Simulation summary

## cubic CdF2
BLYP results
C33: 158 GPa
C44: 14.6 GPa
C66: 14.6 GPa
observed: C44 21.75 GPa

## layered perovskite Sr2RuO4 in #139
DFT-PBE results
C33: 224 GPa
C44: 61.7 GPa
C66: 55.7 GPa
observed: C33 257.2 GPa (tetragonal layered perovskite, single crystal, 4 K, resonant ultrasound spectroscopy), C44 69.5 GPa (tetragonal layered perovskite, single crystal, 4 K, resonant ultrasound spectroscopy), C66 61.2 GPa (300 K, resonant ultrasound spectroscopy)

## B2 TiNi in #221
DFT-PBE results
C33: 180 GPa
C44: 48.7 GPa
C66: 48.7 GPa
observed: C44 40 GPa (B2)

## brucite Mg(OH)2 in #164
r2SCAN+D4 results
C33: 73.5 GPa
C44: 30.2 GPa
C66: 63.2 GPa
observed: C33 46.3 GPa (brucite, trigonal, single crystal, 300 K, Brillouin scattering), C44 21.7 GPa (brucite, trigonal, single crystal, 300 K, Brillouin scattering)